Simulation summary

Al substituting for Nb in TaNbS3Se in P3m1 (1 in 4) was studied in PBE+D3(BJ), where its DOS within ~0.4 eV of EF equals 0.563 states/eV per atom.
Within PBE, TiCu₂Al in #99 is found to have a cell length a of 2.939 Å, a lattice constant c of 6.458 Å, a ρ_calc of 6.011 g/cm³, a mean nearest-neighbour (NN) spacing of 2.566 Å and a smallest interatomic separation of 2.518 Å.
Within PBE, Ni in I4/mmm is found to have a cell volume per atom of 11 A^3/atom. In the lab, Ni (Fm-3m) shows a volume of 10.94 Å³/atom (293 K, diffraction).
Within PBEsol, the (001) surface of CaC2 in I4/mmm (9.5 Å film) is found to have an ionization potential (IP) of 6.1 eV.
Neutral interstitial nitrogen in HfWN₂ in #187 (supercell size: 36 atoms, reference: pure elements) was studied in PBE, where its ΔEf equals 3.1 eV.
the (001) B1 SrS surface (8.9 Å thick) was studied in HSEsol, where its calculated direct band gap equals 3.354 eV. As measured, bulk SrS (NaCl type, Fm-3m) has a smallest direct gap of 4.83 eV (single crystal, 2 K, direct gap at X point).
Within PBE, Ti₃Cr₂N₅ in #166 (remark: not the ground state) is found to have a formation energy from the elements of -1.2 eV per atom.
Within PBE+D3(BJ), Sb₂STe₂ in #160 is found to have a bulk modulus B0 of 42 GPa.
Within PBE, the (11-20) TiMoN₂ surface in #187 (4.3 Å thick) is found to have a DOS within ~0.2 eV of EF of 0.849 states/eV per atom.
Within r2SCAN, a neutral In vacancy (next to 3 As and 1 Sb) in In4PAs2Sb in P3m1 (32-atom cell, from the pure elements) (remark: doubtful) is found to have a ΔEf of 3.1 eV.
the (010) CaZnF₄ surface in #65 (10.6 Å thick) was studied in vdW-DF-cx, where its surface energy σ equals 0.7 J/m2.
Within vdW-DF-C09, a nanosheet of HfZrTiSnS₈ is found to have a calculated energy band gap of 0.6 eV.
the (11-20) GaAlSb₂ surface in #156 (8.8 Å thick) was studied in PBE0@PBE, where its ionization potential (IP) equals 5.5 eV.
Within PBE+SOC, the (100) surface of beta-Sn in I41/amd (14.5 Å film) (remark: doubtful: it includes the strain energy of another functional's geometry) is found to have a surface energy σ of 0.4 J/m2. Experimentally, Sn (I41/amd) has a mean surface energy of 0.685 J/m² (at the melting point).
Within BLYP, a tin dopant on an arsenic site (site 1 of 4) in Al₈As₇Sb in #5 (x_Sn = 3.57%) (remark: doubtful: the moment doesn't fit the electron count, so bands are partly filled on this k-mesh) is found to have a calculated maximum bandgap in the neighbourhood of the Fermi energy of 1.148 eV and a calculated highest occupied to lowest unoccupied eigenvalue gap of 0.000 eV.
A lutetium dopant on an yttrium site in La₃Y in #194 (on 1 of 6 sublattice sites) was studied in PBE, where its ΔE_sub equals 0.0 eV.
the (111) L12 LiAl₃ surface (14.0 Å thick) was studied in PBE, where its DOS within ~0.2 eV of EF equals 0.401 states/eV per atom.
Within r2SCAN, a nanosheet of TaMoSe₄ in #12 (3 monolayers) is found to have a DOS within ~0.2 eV of EF of 0.538 states/eV per atom.
The (11-20) surface of Al2CS in R-3m (4.8 Å film) was studied in rev-vdW-DF2, where its DOS within ~0.2 eV of EF equals 0.282 states/eV per atom.
Within SevenNet-l3i5 (machine-learned potential), the (111) Rh surface (11.1 Å thick) is found to have a surface energy σ of 1.6 J/m2.
W₃NbS₇Se in #156 was studied in r2SCAN, where its DOS within ~0.4 eV of EF equals 0.200 states/eV per atom.
the (100) Si₂CN₄ surface in #41 (13.8 Å thick) was studied in PBEsol, where its ionization potential (IP) equals 6.6 eV.
the (010) SnGe₄STe₄ surface in #8 (8.4 Å thick) was studied in LDA, where its CBM depth below vacuum equals 4.3 eV.
A nanosheet of YCl was studied in HSE06, where its calculated energy band gap equals 0.0 eV.
The (11-20) surface of Mo2Co2NiSi4 in P3m1 (5.6 Å film) was studied in PBEsol, where its mean nearest-neighbour (NN) spacing equals 2.292 Å, its vertical distance between the film's topmost and bottommost nuclei equals 4.084 Å and its smallest interatomic separation equals 2.177 Å.
Within PET-MAD-S 1.6 (machine-learned potential), a nanosheet of HfSn₃Te₆S₂ is found to have a ΔE_mix vs. isostructural 2D HfSn₃S₈ and 2D HfSn₃Te₈ of 3.077 meV/atom.
Within PBE, a neutral F interstitial in trigonal Te in P3121 (27-atom cell, from the pure elements) (remark: doubtful) is found to have a ΔEf of -1.4 eV.
rhombohedral perovskite LaAlO₃ was studied in r2SCAN, where its cell volume per atom equals 11 A^3/atom. In experiments on LaAlO3 (R-3c), the volume is 10.85 Å³/atom (diffraction).
Within PBEsol, La₂GaAl₂As in #44 is found to have a cell length a of 4.329 Å, a b-axis length of 4.342 Å and a lattice constant c of 14.70 Å.
the (11-20) InGaSbAs surface in #160 (8.6 Å thick) was studied in PBEsol, where its mean nearest-neighbour (NN) spacing equals 2.544 Å, its vertical distance between the film's topmost and bottommost nuclei equals 7.114 Å and its smallest interatomic separation equals 2.436 Å.
Within r²SCAN+SOC, the (001) CoWP surface in #62 (10.1 Å thick) is found to have a DOS within ~0.2 eV of EF of 0.577 states/eV per atom.
the (110) Ga₂PAs surface in #12 (7.6 Å thick) was studied in PBEsol+D3(BJ), where its vacuum work function equals 5.1 eV.